DFT results

Q: What does r²SCAN+rVV10 give for Pb2GaCl7 [Pmn21]?
A: The calculated band gap is 4.23 eV.

Task: estimate the r²SCAN+rVV10 result for monoclinic RbLiSiP₂ [P2₁/c].
Answer: density 2.72 g/cm³, energy above competing phases 49 meV/atom and cohesive energy 3.49 eV/atom

Q: What does r²SCAN+rVV10 give for orthorhombic NdPbSb₂ [Pmmn] (nonmagnetic calculation)?
A: The volume is 30.9 Å³/atom.

Task: estimate the r²SCAN result for monoclinic Na₂CoO₃ [C2/m].
Answer: calculated band gap 0.52 eV

Q: What does r²SCAN give for rhombohedral Mn₃CSb [R-3m]?
A: The volume is 13.9 Å³/atom.

Q: What does PBEsol give for cubic Ni₄RhTe₄ [Fm-3m]?
A: The energy of formation is -0.16 eV/atom.

Q: What does r²SCAN give for GdU2O6F [Aem2]?
A: The calculated band gap is 0.64 eV.

Q: What does a Pourbaix diagram (r²SCAN+rVV10, with tabulated energies of ions and oxides) give for TlMo3Se3 [P63/m]?
A: The share of its atoms other than O and H that dissolve or leave as gas at pH 0 and 0 V is 36 %, the volume of the solids with oxygen that it turns into at pH 0 and 0 V, over its own is 0.0 and the driving force to decompose in water at pH 0 and 0 V is 0.38 eV per atom.

Task: estimate the r²SCAN+U result for orthorhombic Na₃UO₄ [Cmmm].
Answer: net moment 0.00 μB/atom

Task: estimate the r²SCAN result for orthorhombic sodium chloride [Cmcm].
Answer: volume 23.4 Å³/atom
In experiments on NaCl (Fm-3m), the volume is 22.19 Å³/atom (diffraction).

Task: estimate the r²SCAN result for Ti3WC [Pm-3m].
Answer: calculated band gap 0.00 eV

Task: estimate the r²SCAN result for hexagonal OsZn [P-6m2].
Answer: net moment 0.00 μB/atom

Task: estimate the PBE result for monoclinic Pt₈B₇ [Cm].
Answer: bulk modulus 191 GPa

Task: estimate the PBE result for cubic Hf₄OsCu₃ [Im-3m].
Answer: volume 17.1 Å³/atom

Task: estimate the PBE result for tetragonal Rb₂Mn₃Cl₁₂ [P-4].
Answer: largest atomic moment 3.36 μB, magnetisation 0.27 T, size of the spin polarisation at Fermi level 6 % and lead of parallel spins over the best other order 5 meV per magnetic atom

Task: estimate the PBE result for MnCuAs [P-62m].
Answer: net moment 0.00 μB/atom

Task: estimate the r²SCAN result for cubic NdHg [Pm-3m].
Answer: volume 27.7 Å³/atom
In the lab, it shows a volume of 26.98 Å³/atom (diffraction).

Task: estimate the r²SCAN result for Ta2Ni3Ir2Pt [P21/m].
Answer: density 16.99 g/cm³, cohesive energy 6.78 eV/atom and states at Fermi level 0.445 per eV per atom

Task: estimate the r²SCAN result for monoclinic Ba₂SrNb₂O₈ [P2₁].
Answer: density 5.14 g/cm³ and cohesive energy 6.34 eV/atom

Task: estimate the the Bethe-Salpeter equation (on r²SCAN's bands) result for hexagonal Tl₂ThF₆ [P-62m] (gap: HSE06).
Answer: binding energy of the lowest singlet exciton by the Bethe-Salpeter equation 0.747 eV, height of the first bright exciton above the lowest singlet 0.000 meV, total oscillator strength of the first bright exciton 2.81 per nm³, best-polarised oscillator strength of the first bright exciton 8.4 per nm³ and height of the lowest singlet exciton above the lowest triplet 594.2 meV

Task: estimate the AFQMC on cohesion (with the RPA's size correction) result for AlSbO4 [I41md].
Answer: cohesive energy by AFQMC 5.23 eV per atom and share of the cohesive energy that comes from correlation 42 %

Q: What does HSE06 give for monoclinic Tl₂Hg₃Se₃S [Cc]?
A: The calculated least direct gap is 2.08 eV.

Q: What does r²SCAN give for orthorhombic iron(III) sulfide [Imm2]?
A: The largest atomic moment is 3.31 μB, the magnetisation is 0.00 T and the lead of parallel spins over the best other order is -582.8 meV per magnetic atom.

Task: estimate the r²SCAN result for Co3PtN [Pm-3m].
Answer: largest atomic moment 1.70 μB, magnetisation 1.20 T, size of the spin polarisation at Fermi level 84 % and lead of parallel spins over the best other order 81.4 meV per magnetic atom